Simulation summary

DFT-PBEsol run on NiCuSb2 (P-3m1), biaxially strained by -2% in the (11-20) plane finished: average volume per atom = 17.5 Å3/atom; vs experiment: unstrained NiCuSb2 (P-3m1): volume 18.26 Å³/atom (diffraction)
BEEF-vdW run on Hf2SiC (P63/mmc) finished: frequency of the lowest Γ-point optical mode (negative values denote imaginary frequencies) = 63.54 1/cm
PET-OMAD-S (machine-learned potential) run on α-strontium disilicide finished: isotropic Poisson ratio (VRH) = 0.274, polycrystalline longitudinal sound velocity = 5.333 km s⁻¹, transverse elastic wave velocity in the polycrystal = 2.974 km s⁻¹, ΘD (elastic) = 347.8 K; vs experiment: Debye temperature 380 K (polycrystal, from elastic constants, quoted from Hashimoto et al.)
DFT-HSE06 run on In3BN3P (P3m1) finished: average volume per atom = 14.7 Å3/atom
DFT-HSE06 run on CuMg2GaS4 (I-4) finished: calculated smallest direct gap = 2.965 eV, hole effective mass (harmonic mean over directions) = 0.823 mₑ
DFT-r2SCAN run on Ca5B3O9F (Cm), at a pressure of 8 GPa finished: average volume per atom = 11.7 Å3/atom; vs experiment: Ca5B3O9F (Cm) at ambient pressure: volume 12.59 Å³/atom (diffraction)
DFT-r2SCAN run on Cu5Au (C2/m), on the lattice of Cu5In finished: electronic density of states near the Fermi level (within about 0.2 eV) = 0.287 states/eV per atom
DFT-r2SCAN run on Au2Pd2In (C2/m), on the lattice of Au2Cu2In (remark: doubtful) finished: free-carrier plasma energy averaged over all directions = 7.791 eV
BEEF-vdW run on Cu4LiI5 (R-3m) finished: average volume per atom = 25.4 Å3/atom
r2SCAN-L run on GaAlAsSb (Pmm2) finished: calculated smallest direct gap = 0.591 eV
DFT-PBEsol run on K2SrSnS4 (I-42m), biaxially strained by -1.5% in the (001) plane finished: static relative permittivity = 9.8
HSE12 run on InGa3Al2P6 (Pmm2) finished: calculated smallest direct gap = 2.337 eV